| compound | symmetry | system | functional | remark | result | experiment |
|---|---|---|---|---|---|---|
| TiSe2 | P4_2/nmc | at 8 GPa | DFT-PBEsol | - | lowest ω_opt(Γ) (< 0 if imaginary) -73.29 1/cm | - |
| cubic Cs2AgSbCl6 | - | +5.4% shear strain between [110] and [001] | PET-OMAD-S (machine-learned potential) | - | strain-induced change in total energy 2.335 meV atom⁻¹; shear component of the stress tensor 0.471 GPa | - |
| SiGe | P63mc | -4.5% biaxial strain in the (0001) plane | GFN1-xTB (tight binding) | without LO-TO splitting | highest-frequency Γ mode without LO–TO splitting 497 1/cm | Si0.5Ge0.5 (diamond-type random alloy, Fd-3m): highest zone-centre phonon = 490 cm⁻¹ (film, 300 K, Raman scattering) |
| ordered Mg1.5Zn1.5Al2N4 | C2 | - | DFT-r2SCAN | - | shortest Mg–neighbor distance in the first coordination shell 2.060 Å; distance from magnesium to the furthest atom in its first coordination sphere 2.341 Å | - |
| ordered Cd0.5Zn0.5S0.5Se0.5 | P3m1 | on the lattice of HgZnSSe | PET-MAD-S 1.6 (machine-learned potential) | - | single-crystal elastic constant C44 17.87 GPa; ν_VRH 0.330; aggregate compressional wave velocity VP 4.151 km s⁻¹; transverse sound velocity vt of the polycrystalline aggregate 2.091 km s⁻¹; elastic-constant Debye temperature TD 240.7 K | - |
| RbKS3 | Cmc2_1 | +3% uniaxial strain along [001] | DFT-PBEsol | doubtful | distance from potassium to the furthest atom in its first coordination sphere 3.755 Å | - |
| Sr3CoSi2O8 | C2/c | - | DFT-r2SCAN | - | highest spin moment of any atom 2.720 Bohr magnetons | - |
| MoSeTe | P-3m1 | -3.6% biaxial strain in the (0001) plane | optB88-vdW | - | lowest ω_opt(Γ) (< 0 if imaginary) 19.60 1/cm | - |
| orthorhombic ZnSiN2 | - | -3% uniaxial strain along [001] | DFT-PBEsol | - | calculated Eg^dir 3.687 eV | - |
| ordered Mg0.75Zn0.25SiN2 | P1 | - | optB88-vdW | - | harmonic average of the effective mass of holes over crystal directions 1.185 m0 | - |
| PbSnTi2O6 | P4/mmm | on the lattice of PbSnHf2O6 | DFT-PBEsol | - | calculated Eg^dir 1.425 eV | - |
| rutile TiO2 | P42/mnm | - | GFN1-xTB (tight binding) | - | volume per atom 9.3 Å³/atom | volume = 10.40 Å³/atom (diffraction) |
| Fe9Co7 | Pm-3m | -0.8% uniaxial strain along [110] | DFT-PBE | - | calculated band-gap energy 0.00 eV | - |
| fcc Al | - | at 12 GPa | DFT-r2SCAN | - | volume per atom 14.3 Å³/atom | Al (Fm-3m) at ambient pressure: volume = 16.41 Å³/atom (diffraction) |
| PtPdGeSi | Pmc21 | - | MACE-MPA-0 (machine-learned potential) | - | volume per atom 15.8 Å³/atom | - |
| NbTiSi4 | C2/m | - | DFT-r2SCAN | - | shortest Si–neighbor distance in the first coordination shell 2.350 Å; distance from silicon to the furthest atom in its first coordination sphere 2.841 Å | - |
| Al2Cu | P-3m1 | -1.2% biaxial strain in the (0001) plane | EAM (force field) | - | volume per atom 13.5 Å³/atom | unstrained Al2Cu (I4/mcm): volume = 14.96 Å³/atom (diffraction) |
| ordered Hf0.5Ti0.5S2 | P-4m2 | - | MACE-MPA-0 (machine-learned potential) | - | volume per atom 19.2 Å³/atom | - |
| ordered In0.5Al0.5Sb | R3m | at 8 GPa | DFT-PBEsol | - | lowest ω_opt(Γ) (< 0 if imaginary) 14.45 1/cm | - |
| MnCd | Pm-3m | - | RPBE | not the ground state | volume per atom 19.0 Å³/atom | - |
| TaNbMo2Se8 | - | sheet, -0.75% uniaxial strain in its plane, at right angles to a shortest lattice vector | DFT-r2SCAN | - | workfunction 5.62 eV | - |
| FeZnTe2 | P-4m2 | +2.4% uniaxial strain along [110] | rev-vdW-DF2 | - | net magnetization 0.00 μB/atom | - |
| half-Heusler TaFeSb | F-43m | -1.5% uniaxial strain along [110] | LDA+SOC | doubtful | harmonic average of the effective mass of holes over crystal directions 0.984 m0 | - |
| NbOCl3 | P-421m | +1.2% uniaxial strain along [100] | rev-vdW-DF2 | doubtful: the differences between the cells may be largely numerical noise or rounding | conduction-band effective mass 6.71 m0 | - |